First-principles data

Q: What does r²SCAN give for Cl6 Cs2 Gd1 Y1 (space group Fm$\bar{3}$m)?
A: The atomic volume is 31.4 A^3/atom.

As measured, Ba1 C1 O3 (Pnma) has a volume of 15.19 Å³/atom (diffraction).
Task: estimate the r2SCAN+rVV10 result for Ba1 C1 O3 (space group P6$_{3}$/m).
Answer: atomic volume 16.0 A^3/atom

Measurements on V6C5 (P3112) find a volume of 9.79 Å³/atom (diffraction).
Task: estimate the PBE result for monoclinic V$_{6}$C$_{5}$ (space group C2/m).
Answer: atomic volume 9.8 A^3/atom

In experiments on Sn1 Te3 Tl4 (I4/mcm), the volume is 31.84 Å³/atom (diffraction).
Q: What does r2SCAN+rVV10 give for Sn1 Te3 Tl4 (space group R$\bar{3}$m)?
A: The atomic volume is 34.8 A^3/atom.

Q: What does PBE give for Be1 Fe1 (space group P6$_{3}$/mmc)?
A: The atomic volume is 9.3 A^3/atom.

Measurements on NaFeO2 (Pna21) find a volume of 13.60 Å³/atom (diffraction).
Q: What does r2SCAN+U+rVV10 give for beta-NaFeO$_{2}$?
A: The atomic volume is 13.4 A^3/atom.

In the lab, Cu2HgSnSe4 (I-42m) shows a volume of 24.25 Å³/atom (diffraction).
Task: estimate the r²SCAN result for stannite Cu2HgSnSe4 (space group I-42m).
Answer: atomic volume 24.7 A^3/atom

In experiments on H2 Ni1 O2 (P-3m1), the volume is 7.80 Å³/atom (293 K, diffraction).
Q: What does r2SCAN+rVV10 give for H2 Ni1 O2 (space group R$\bar{3}$m)?
A: The atomic volume is 7.7 A^3/atom.

Q: What does PBE give for Cs2 Hf1 Te4 Zn1 (space group I$\bar{4}$2m)?
A: The atomic volume is 39.8 A^3/atom.

In experiments on Cl1 Fe1 O1 (Pmmn), the volume is 16.47 Å³/atom (diffraction).
Task: estimate the r2SCAN+rVV10 result for Cl1 Fe1 O1 (space group Pca2$_{1}$).
Answer: atomic volume 19.8 A^3/atom

Q: What does r2SCAN+rVV10 give for Cu1 Te4 Tl1 (space group P2$_{1}$2$_{1}$2$_{1}$)?
A: The atomic volume is 30.8 A^3/atom.

Q: What does PBE give for Co2 Cs1 S2 (space group I4/mmm)?
A: The atomic volume is 20.0 A^3/atom.

Q: What does r²SCAN give for Fe17 Ir6 Zr6 (space group Fm$\bar{3}$m)?
A: The atomic volume is 15.0 A^3/atom.

Task: estimate the r²SCAN result for Li3ScBi2 (space group I-42d).
Answer: atomic volume 25.8 A^3/atom

Q: What does PBE give for Pt4 Si2 Y1 (space group P4$_{2}$/mnm)?
A: The atomic volume is 16.7 A^3/atom.

Q: What does HSE06 give for Li4 O4 Ti1 (space group Cmcm)?
A: The atomic volume is 9.8 A^3/atom.

Task: estimate the r²SCAN result for Mn2 P2 Th1 (space group I4/mmm).
Answer: atomic volume 17.1 A^3/atom

Task: estimate the PBE result for YScAs (space group I4/mmm).
Answer: atomic volume 22.4 A^3/atom

Q: What does PBE give for Nb2VAu (space group Ama2)?
A: The atomic volume is 16.9 A^3/atom.

Task: estimate the r²SCAN result for Be3 Ga1 Li1 Pd5 (space group P4/mmm).
Answer: atomic volume 12.1 A^3/atom

Q: What does PBE give for NaLiSiF6 (space group P-31c)?
A: The atomic volume is 12.0 A^3/atom.

Task: estimate the r2SCAN+rVV10 result for NbS3-I (space group P-1).
Answer: atomic volume 19.2 A^3/atom

Measurements on AgF (Fm-3m) find a volume of 14.89 Å³/atom (diffraction).
Q: What does PBE give for rock-salt AgF (space group Fm-3m)?
A: The atomic volume is 15.8 A^3/atom.

Task: estimate the r2SCAN+rVV10 result for Cs2 H6 Kr1 Ni1 (space group Fm$\bar{3}$m) (NSP calculation).
Answer: atomic volume 17.7 A^3/atom